Computed values

| crystal | space group | system | theory | remark | result | measured |
|---|---|---|---|---|---|---|
| Cs2HfW2TeO12 | C2/m, no. 12 | (101)-oriented surface | r²SCAN | - | valence band maximum below the vacuum level 5.21 eV | - |
| Hf2AlN MAX phase | - | (10-10)-oriented surface | r²SCAN | on (10−10), O next to Hf, H to Al and Hf | r2SCAN dissociative adsorption energy of H2O (adjacent fragments) -2.33 eV | - |
| Na2BiSbO6 | Pnn2, no. 34 | (112)-oriented surface | r²SCAN | may be polar | E_surf 0.97 J m-2 | - |
| ZnMoTeO6 | P2_12_12, no. 18 | - | r2SCAN+D4 | - | volume per atom 13.2 A^3/atom | volume 13.16 Å³/atom (293 K, diffraction) |
| LuPa3N4 | Cmmm, no. 65 | - | r²SCAN | - | theoretical bandgap 0.00 eV | - |
| V2Mo3O12 | Pbcn, no. 60 | (100)-oriented surface, on: cation | r2SCAN+U | - | E_ads (H2O, metal/metalloid ion site) -1.03 eV; E_ads (NH3, metal/metalloid ion site) -1.44 eV; E_ads(H2O) − E_ads(NH3) on a metal or metalloid ion 0.41 eV | - |
| AcRu2Ge2 | P4/nmm, no. 129 | (001)-oriented surface | r²SCAN | - | E_surf 1.27 J m-2 | - |
| K4Mg2SiAs4 | I-42m, no. 121 | - | r2SCAN+rVV10 | - | K_0 29 GPa | - |
| MgCd2BeS4 | Pc | - | r2SCAN+rVV10 | - | volume per atom 21.2 A^3/atom | - |
| NaSc2Mg2B6 | P-6m2 | - | r²SCAN | - | enthalpy of formation -0.51 eV per atom | - |
| BaTa2O6 | P6_3/mcm, no. 193 | - | r²SCAN | - | mass density 7.03 g/cm3; energy relative to the most stable decomposition products 15 meV atom⁻¹ | BaTa2O6 (hexagonal, P6/mmm): density 7.65 g/cm³ (experimental density) |
| Pa4Ge3 | I-43d, no. 220 | - | PBEsol | - | mass density 12.10 g/cm3; energy relative to the most stable decomposition products 139 meV atom⁻¹; density of states at the Fermi energy 2.29 per eV per atom | - |
| La2SiO3S2 | I4/m, no. 87 | - | PBEsol ΔSCF, scaled to measurement | - | estimated lowest 4f→5d absorption energy of Ce³⁺ 3.23 eV | - |
| Ca7Ti8TcO24 | Pmm2, no. 25 | - | r²SCAN | - | volume per atom 11.1 A^3/atom | - |
| MoGaAl | I41/amd | (001) surface | r²SCAN | - | electron work function 4.38 eV | - |
| SrCa2Te2I2 | R-3m, no. 166 | - | r²SCAN | - | mass density 4.16 g/cm3; energy relative to the most stable decomposition products 11 meV atom⁻¹; cohesive energy 3.79 eV per atom | - |
| BaNi2Al9 | P6/mmm, no. 191 | H in an interstitial position | r²SCAN | - | E_bind (single H interstitial) -0.37 eV; volume change on inserting one H atom 3.5 Å^3; change in total magnetization of the cell upon insertion of one H atom 0.00 μB | - |
| Li3Sb(OH)6Cl2 | P6_3mc, no. 186 | - | the RPA on parting layers (on PBEsol's orbitals, with r2SCAN+rVV10's spacing and relaxation) | - | RPA interlayer binding energy 34.2 meV Å⁻² | - |
| MnIrTe | F-43m, no. 216 | - | r²SCAN | - | energy change from FM to the most stable non-FM ordering 19 meV per magnetic atom | - |
| La4Se | P4/nmm, no. 129 | - | r2SCAN+rVV10 | - | magnetic moment 0.00 Bohr magnetons per atom | - |
| Ca2Sc2O5 | Cmcm, no. 63 | - | r2SCAN+rVV10 | - | magnetic moment 0.00 Bohr magnetons per atom | - |
| Zr15WO9N16 | R3, no. 146 | - | PBEsol | - | K_0 203 GPa | - |
| ordered Cs0.5K1.5SiAs2 | C2/m, no. 12 | - | HSE06 | - | theoretical bandgap 1.71 eV | - |
| Y18FeMo5O36 | P-3 | - | r2SCAN+U | - | enthalpy of formation -3.46 eV per atom | - |
| ZrS2 | C2/m, no. 12 | - | r2SCAN+rVV10 | - | theoretical bandgap 1.01 eV | ZrS2 (P-3m1): band gap 1.7 eV |
| RbAlTi2N4 | R-3m | - | r2SCAN+rVV10 | - | mass density 4.91 g/cm3; cohesive energy 5.59 eV per atom | - |
| Hf2TeO6 | P2_1, no. 4 | - | r²SCAN | - | magnetic moment 0.00 Bohr magnetons per atom | - |
| Sc2WO6 | P4_2/mnm, no. 136 | - | HSE06 | - | theoretical minimum vertical gap between the valence and conduction bands 3.95 eV; theoretical E_g^SOC 3.86 eV | - |
| ordered Cd0.75Zn0.25Se | P-43m, no. 215 | Ag in an interstitial position | r2SCAN+rVV10 | - | volume change on inserting one Ag atom 16.9 Å^3; change in total magnetization of the cell upon insertion of one Ag atom 0.00 μB | - |
| Hf2CI2 | P-3m1, no. 164 | (0001)-oriented surface | r2SCAN+rVV10 | - | E_surf 0.18 J m-2 | - |
| Mg3SiTe | P6_3mc, no. 186 | - | an optimally tuned hybrid (PBE-based) | - | tuned short-range Hartree–Fock exchange fraction 23.5 %; spatial spread of the Wannier orbital on which the hybrid functional is tuned 4.25 Å² | - |
| Ba2ScInTeSe4 | Cmc21 | - | r2SCAN+rVV10 | - | enthalpy of formation -1.76 eV per atom | - |